compound, symmetry, system, functional, remark, result, experiment
ZnTe, F-43m, -, LDA, "of the electrons alone, at long wavelengths", refractive index 3.02; birefringence 0.000, "refractive index = 3.06 (cubic, point group -43m, single crystal, at 589 nm)"
hexagonal tantalum diboride, -, -, optB86b-vdW, -, volume 9.2 Å³ per atom, volume = 8.90 Å³/atom (diffraction)
AgBiP2Se6, R-3, on the r2SCAN+rVV10 structure, HSE06 with spin-orbit coupling, -, theoretical band gap 1.59 eV, "band gap = 1.44 eV (single crystal, optical transmission)"
Li2In2GeSe6, Cc, on the r2SCAN+rVV10 structure, G0W0 from r2SCAN, -, theoretical band gap 2.75 eV, band gap = 2.3 eV
columbite manganese niobate, -, -, revPBE+D3, D3 may have made this false, lattice constant a 14.372 Å; lattice constant b 5.780 Å; lattice constant c 5.073 Å, "a = 14.424, b = 5.761, c = 5.084 Å (diffraction, on the paper's own axes)"
HgTe, F-43m, -, r2SCAN+D4, -, isotropic shear modulus 13.7 GPa; isotropic Young's modulus 36.9 GPa; isotropic Poisson's ratio 0.353; elastic constant C11 51.9 GPa; elastic constant C12 36.9 GPa; elastic constant C13 36.9 GPa, "shear modulus = 14.7 GPa, Young's modulus = 39.4 GPa (290 K, Hill average from single-crystal stiffnesses), Poisson's ratio = 0.344 (isotropic average of measured elastic constants), C11 = 53.61 GPa (single crystal, 298 K), C12 = 36.76 GPa (single crystal, 290 K, ultrasonic)"
tetragonal thallium monosulfide, I4/mcm, -, rVV10, -, energy of formation -0.24 eV per atom, formation enthalpy = -52.72 kJ/mol (298 K)
wolframite-type magnesium tungstate, P2/c, -, BEEF-vdW, -, isotropic shear modulus 54.3 GPa; isotropic Young's modulus 143 GPa; isotropic Poisson's ratio 0.316; elastic constant C11 205 GPa; elastic constant C12 84.7 GPa; elastic constant C13 89.8 GPa, -
Heusler AlNbNi2, -, -, HSEsol, -, lattice constant a 5.894 Å, a = 5.969 Å (experimental value quoted from Waki et al.)
monoclinic Ag7P3PbS12, P21/c, -, SCAN, -, lattice constant a 10.835 Å; lattice constant b 9.868 Å; lattice constant c 21.299 Å; cell angle β 118.97 degrees, -
orthorhombic I, Cmce, -, rev-vdW-DF2, -, lattice constant a 7.336 Å; lattice constant b 4.524 Å; lattice constant c 9.689 Å, "a = 7.159, b = 4.691, c = 9.801 Å (100 K, diffraction, on the paper's own axes)"
Ba2ZrS4, I4/mmm, -, r2SCAN, -, lattice constant a 4.984 Å; lattice constant c 15.891 Å, "a = 4.854, c = 15.911 Å (single crystal, 100 K, single-crystal X-ray diffraction)"